Calculated properties

* HgCrBr$_{3}$ (R$\bar{3}$, #148): r2SCAN+U+rVV10 magnetisation 0.23 T
* PbInTiBr$_{6}$ (P1, #1): r2SCAN+U+rVV10 magnetisation 0.042 T
* C$_{10}$H$_{14}$CoN$_{2}$O$_{10}$P$_{2}$ (P2$_{1}$/c, #14): r2SCAN+rVV10 magnetisation 0.092 T
* Ba$_{4}$SbP$_{2}$ (I$\bar{4}$2d, #122): r2SCAN+rVV10 magnetisation 0.026 T, spin polarisation at Fermi level -34 %
* Cu2SbF8 (C2/m): r2SCAN+U magnetisation 0.080 T, spin polarisation at Fermi level -100 %
* V$_{2}$NiPt$_{5}$ (Pbam, #55): r²SCAN magnetisation 0.23 T, spin polarisation at Fermi level 84 %
* MnRhTiS$_{4}$ (Cm, #8): r²SCAN magnetisation 0.39 T, spin polarisation at Fermi level -92 %
* Fe$_{2}$CuAl (I4/mmm, #139): r²SCAN magnetisation 1.20 T, spin polarisation at Fermi level -23 % [observed: Fe2CuAl (F-43m): saturation moment per atom 0.825 μB (polycrystal, 5 K, SQUID magnetometry at 5 T)]
* La$_{5}$Sn$_{2}$OSe (P4/mmm, #123): r2SCAN+rVV10 magnetisation 0.048 T, spin polarisation at Fermi level -6 %
* (NH4)2Fe(SO4)2·6H2O (P21/c): r2SCAN+U+rVV10 magnetisation 0.14 T
* La6NiRh2 (P21/c): r²SCAN magnetisation 0.034 T, spin polarisation at Fermi level -2 %
* BaPuCl$_{4}$ (C2/c, #15): r2SCAN+U magnetisation 0.39 T